Simulation summary

When trigonal Al₃P₂As (P3m1, trigonal) (at 1 GPa) is calculated with LDA, the calculated minimum direct band gap is 2.390 eV.

We ran r2SCAN on TaW2ReP4 (P-6m2) and found that its average DOS within approximately ±0.2 eV of the Fermi level is 0.443 states/eV per atom.

We ran MS1 on Heusler NbRu₂Al (+1.5% uniaxial strain along [111]) and found that its cell volume per atom is 14.6 Å³/atom. As measured, unstrained NbRu2Al (Fm-3m) has a volume of 14.43 Å³/atom (diffraction).

We ran r2SCAN on hexagonal Zr₅NbC₂N₄ (P6̄m2, hexagonal) and found that its average DOS within approximately ±0.4 eV of the Fermi level is 0.238 states/eV per atom.

We ran r2SCAN on CsCl-type TiRh (remark: without LO-TO splitting) and found that its maximum zone-center phonon frequency (no LO-TO splitting) is 188 1/cm.

When Cs2PdF6 (P-3m1) is calculated with r2SCAN, the density is 4.844 g/cc, the mean distance to the closest neighbouring atom is 2.191 angstrom, the cell length a is 6.193 angstrom, the unit-cell edge length c is 5.019 angstrom and the average distance from the Cs site to its 12 nearest neighbors is 3.161 angstrom.

We ran r2SCAN+SOC on orthorhombic PtSi₂ (Cmce, orthorhombic) and found that its cell volume per atom is 15.4 Å³/atom.

When orthorhombic BaCdLa₂O₅ (Immm, orthorhombic) is calculated with TPSSh, the calculated band gap is 2.64 eV.

We ran HSE06+D3(BJ) on rhombohedral Hf₂TiSe₆ (R3̄, rhombohedral) and found that its calculated band gap is 0.44 eV.

We ran r2SCAN+D3(BJ)-ATM on monoclinic copper germanium sulfide (Cc, monoclinic) (-1.5% biaxial strain in the (001) plane) and found that its cell volume per atom is 17.7 Å³/atom.

We ran HSE06 on Ga2PBi (P-4m2) (on the lattice of Ga2PSb) and found that its calculated band gap is 0.19 eV.

We ran MACE-MPA-0 (machine-learned potential) on tetragonal HfZr₂Ru₃ (P4/mmm, tetragonal) (remark: without LO-TO splitting) and found that its maximum zone-center phonon frequency (no LO-TO splitting) is 241 1/cm.

When monoclinic SrPtAs₂O₈ (C2/m, monoclinic) is calculated with SevenNet-l3i5+D3(BJ) (machine-learned potential) (remark: without LO-TO splitting), the maximum zone-center phonon frequency (no LO-TO splitting) is 886 1/cm.

When monoclinic VSCl (C2/m, monoclinic) is calculated with HSE06+D3(BJ) (remark: doubtful: the run may have ended in a false, metastable or unconverged electronic or spin state), the calculated band gap is 0.00 eV.

When LaSc2AlN4 (Pmmm) (on the lattice of YSc2AlN4) is calculated with r2SCAN, the average DOS within approximately ±0.2 eV of the Fermi level is 0.105 states/eV per atom.

We ran r2SCAN on tetragonal Zn₄S₂SeTe (I4̄, tetragonal) and found that its electron effective mass is 0.16 m_0.

When Ti3Cu4Si2 (P-62m) (on the lattice of Ti3Cu4Ge2) is calculated with r2SCAN (remark: doubtful), the room-temperature resistivity is 79.3 μΩ·cm.

When TaTiN2 (P321) is calculated with r2SCAN, the room-temperature resistivity is 46.4 μΩ·cm.

When AgNb3O8 (C2/c) is calculated with TM, the calculated minimum direct band gap is 2.095 eV.

When tetragonal Ti₂CoH₂ (I4/mmm, tetragonal) is calculated with PBEsol, the cell volume per atom is 9.3 Å³/atom.

When orthorhombic V₂Al (Cmcm, orthorhombic) (+2% biaxial strain in the (010) plane) is calculated with PBEsol, the average DOS within approximately ±0.2 eV of the Fermi level is 0.969 states/eV per atom, the E_strained − E_unstrained is 5.932 meV per atom and the mean in-plane normal stress in the tension-positive convention is 3.371 GPa.

We ran r2SCAN on trigonal CaAl₂C₂ (P3̄m1, trigonal) and found that its mh* (harmonic average over directions) is 0.476 m_0.

When orthorhombic SnHfSi₂O₈ (Cmmm, orthorhombic) is calculated with r2SCAN, the density is 6.673 g/cc, the mean distance to the closest neighbouring atom is 1.838 angstrom, the cell length a is 6.309 angstrom, the b-axis lattice constant is 6.460 angstrom, the unit-cell edge length c is 5.878 angstrom and the average distance from the Hf site to its 6 nearest neighbors is 2.043 angstrom.

We ran HSE06 on Zn4Sn3GeN8 (P1) and found that its calculated minimum direct band gap is 1.775 eV.